According to PBE+U, FeLa$_{2}$MnO$_{6}$ in R$\bar{3}$, no. 148 (remark: not the ground state) has a calculated band gap of 0.00 eV.
According to DFT-LDA, γ′-Fe$_{3}$NPd has a calculated band gap of 0.00 eV.
According to DFT-LDA, pyrargyrite Ag3SbS3 in R3c (+2.4% biaxial strain in the (0001) plane) has a calculated band gap of 0.32 eV. In experiments on unstrained Ag3SbS3 (pyrargite, R3c), the optical gap is 1.93 eV (single crystal, 300 K, absorption edge).
At the DFT (PBE) level, Al$_{3}$As$_{4}$Ga in Pmm2, no. 25 shows a calculated band gap of 1.26 eV. When Ga0.25Al0.75As (alloy, F-43m) is measured, the band gap is 2.0 eV (300 K, indirect, Schottky barrier photoresponse).
According to hybrid DFT (HSE06), HfTe$_{5}$ in Cmcm, no. 63 (remark: doubtful: the step to a band edge, which was taken from another method's bands, may not hold here) has a calculated band gap of 0.00 eV. As measured, HfTe5 (Cmcm) has a band gap of 0.01 eV (single crystal, 15 K, ARPES).
According to HSE06@PBE, CdO$_{8}$W$_{2}$Zn in P2, no. 3 (+1.6% uniaxial strain along [001]) has a calculated band gap of 4.68 eV.
According to DFT (PBE), HfS$_{4}$Sn in P$\bar{3}$m1, no. 164 has a calculated band gap of 0.96 eV.
According to DFT (r2SCAN), AlBNSb in Cm has a calculated band gap of 0.00 eV.
At the PBE0 level, Hf$_{2}$Se$_{6}$Zr in P$\bar{3}$m1, no. 164 (-1.2% biaxial strain in the (0001) plane) shows a calculated band gap of 1.32 eV.
According to HSE06@PBE, an atomically thin sheet of GaTe has a calculated band gap of 2.01 eV.
According to hybrid DFT (HSE06), alpha-quartz GeO2 in P3221 has a calculated band gap of 5.34 eV. Experimentally, it has a band gap of 6.6 eV (hexagonal, quartz type).
According to HSE06@PBE, LuAlO3 in R3c has a calculated band gap of 6.98 eV.
According to HSE06@PBE, Al8As7Sb in Pm (+2% biaxial strain in the (001) plane, other dimensions held) has a calculated band gap of 1.78 eV.
According to HSEsol, HfMgO$_{6}$SrTi in F$\bar{4}$3m, no. 216 (at 8 GPa) has a calculated band gap of 3.15 eV.
At the AM05 level, Cu2ZnSnO4 in P-3m1 shows a calculated band gap of 0.00 eV.
According to HSE06@PBE, M'-LuO$_{4}$Ta in P2/c, no. 13 (+3% biaxial strain in the (001) plane) has a calculated band gap of 6.07 eV.
According to PBE0@PBE, ClInTe in P6$_{3}$mc, no. 186 has a calculated band gap of 1.92 eV.
According to DFT (PBEsol), Ge$_{5}$Sn$_{3}$ in Amm2, no. 38 (at 5 GPa) has a calculated band gap of 0.00 eV.
According to DFT-LDA, Ru$_{2}$TaW in Pmmm, no. 47 has a calculated band gap of 0.00 eV.
At the r2SCAN+D3(BJ) level, AlB5N6 in P-62m (+1.5% uniaxial strain along [1-100]) shows a calculated band gap of 4.38 eV.
At the PW91 level, Si$_{2}$TiV in Pmmm, no. 47 shows a calculated band gap of 0.00 eV.
At the hybrid DFT (HSE06) level, Ge$_{2}$MgO$_{6}$Zn in R3, no. 146 (on the lattice of MgZnSn2O6) shows a calculated band gap of 3.46 eV.
According to DFT (r2SCAN), N$_{2}$TiZr in R$\bar{3}$m, no. 166 (-2.4% biaxial strain in the (0001) plane) has a calculated band gap of 0.00 eV.
At the hybrid DFT (HSE06) level, Cd4SSeTe2 in P3m1, #156 (-1% uniaxial deformation along [0001]) shows a calculated band gap of 0.78 eV.